{"formula": "PbCo2(HPO3)3", "sg": "R3m", "xc": "r2SCAN+U", "formation enthalpy [eV atom⁻¹]": -1.71}
{"formula": "Cu3AsSe4", "sg": "I-42m, no. 121", "xc": "r2SCAN+rVV10", "formation enthalpy [eV atom⁻¹]": -0.18, "expt.": "formation enthalpy = -150 kJ/mol (at 298 K, by electromotive force measurements)"}
{"formula": "LiAg2AuCl6", "sg": "P-1, no. 2", "xc": "r2SCAN+rVV10", "formation enthalpy [eV atom⁻¹]": -0.87}
{"formula": "BaCu2O3", "sg": "Fddd, no. 70", "xc": "r2SCAN", "formation enthalpy [eV atom⁻¹]": -1.46}
{"formula": "CaTiN2", "sg": "I-42d", "xc": "PBE", "formation enthalpy [eV atom⁻¹]": -1.33}
{"formula": "VPO4·H2O", "sg": "C2/c, no. 15", "xc": "r2SCAN", "formation enthalpy [eV atom⁻¹]": -2.08}
{"formula": "orthorhombic Co2Si", "xc": "r2SCAN", "formation enthalpy [eV atom⁻¹]": -0.32, "expt.": "formation enthalpy = -115 kJ/mol (298 K)"}
{"formula": "SrCu2P4", "sg": "I4/mmm, no. 139", "xc": "HSEsol", "formation enthalpy [eV atom⁻¹]": -0.43}
{"formula": "Ca2PbSnTe4", "sg": "P4/mmm, no. 123", "xc": "r2SCAN", "formation enthalpy [eV atom⁻¹]": -1.15}
{"formula": "Pd3TeO6", "sg": "P-3m1, no. 164", "xc": "HSE06+D3", "formation enthalpy [eV atom⁻¹]": -0.54}
{"formula": "Hg2AlCl4", "sg": "P-1, no. 2", "xc": "r2SCAN+D4", "formation enthalpy [eV atom⁻¹]": -1.27}
{"formula": "ABW-type CsAlSiO4", "xc": "r2SCAN0", "formation enthalpy [eV atom⁻¹]": -3.10}